ordered Ta₀.₅Nb₀.₅MnNi₂ [P4/mmm, #123], -0.5% uniaxial strain along [001]
functional: DFT-r2SCAN
total magnetic moment per atom: 0.7 μ_B/atom

CrGaF6 [R-3], on the lattice of CrAlF6
functional: RS-DDH
total magnetic moment per atom: 0.4 μ_B/atom

Al₄AgCoRu₃ [Fmm2, #42], +1.2% biaxial strain in the (001) plane
functional: DFT-PBEsol
total magnetic moment per atom: 0.2 μ_B/atom

PuSbTe [P4/nmm]
functional: LDA (VWN)
total magnetic moment per atom: 1.6 μ_B/atom

CaCu5-type lanthanum pentanickel
functional: DFT-r2SCAN
total magnetic moment per atom: 0.3 μ_B/atom

Co8Pt3 [C2/m]
functional: BEEF-vdW
total magnetic moment per atom: 1.3 μ_B/atom

MnF₃ (manganese trifluoride) [Pm-3m, #221], spins alternating (110) planes
functional: DFT-PBEsol
total magnetic moment per atom: 0.0 μ_B/atom

CoSb₂MnO₆ [C2/c, #15]
functional: DFT-r2SCAN
total magnetic moment per atom: 0.6 μ_B/atom

BaFeSeO6 [C2], spins 90° spiral
functional: DFT-PBEsol
total magnetic moment per atom: 0.0 μ_B/atom

CrMg₂N₃ [C2/c, #15]
functional: PBEsol+SOC
total magnetic moment per atom: 0.2 μ_B/atom

CuTa₂O₆ (copper(II) tantalate) [P-42₁m, #113]
functional: TPSSh
total magnetic moment per atom: 0.1 μ_B/atom

IrCo3CuAl3 [P4mm]
functional: DFT-PBEsol
total magnetic moment per atom: 0.4 μ_B/atom

Fe₅ZrB₂ [Immm, #71]
functional: MS-B86bl
total magnetic moment per atom: 1.3 μ_B/atom

ordered Hf₀.₅Ti₀.₅Au [C2/m, #12], +3.6% uniaxial strain along [100], other dimensions held
functional: HISS
total magnetic moment per atom: 0.4 μ_B/atom

FePdSrAs₂ [F222, #22]
functional: DFT (LDA)
total magnetic moment per atom: 0.0 μ_B/atom

IrMn7 [Fm-3m]
functional: PBEsol+SOC
remark: doubtful
total magnetic moment per atom: 0.1 μ_B/atom

VMnFeGa [F-43m]
functional: DFT-r2SCAN
remark: doubtful
total magnetic moment per atom: 1.1 μ_B/atom
experiment: VMnFeGa (alloy, disordered L2_1-type Heusler, Fe/Mn mixed 50:50, Fm-3m): saturation moment per atom = 0.23 μB (5 K, isothermal magnetization)

PuS [Pm-3m]
functional: SOGGA
total magnetic moment per atom: 2.9 μ_B/atom

Co₂La₂Mg [Cmmm, #65], spins ferromagnetic
functional: optB88-vdW
total magnetic moment per atom: 0.3 μ_B/atom

GaCoRhHf [F-43m, #216], +1.2% shear strain between [110] and [001]
functional: DFT-PBEsol
total magnetic moment per atom: 0.2 μ_B/atom

Cr₂TaBC [Pmc2₁, #26], on the lattice of TaMo2BC
functional: DFT-HSE06
total magnetic moment per atom: 0.5 μ_B/atom

Ru2HfVN4 [R3m]
functional: DFT-r2SCAN
total magnetic moment per atom: 0.1 μ_B/atom

cubic perovskite samarium nickel oxide, started as Pm-3m
functional: SCAN
total magnetic moment per atom: 1.2 μ_B/atom

Pb₆V₂Nb [C222, #21]
functional: revTPSS
total magnetic moment per atom: 0.4 μ_B/atom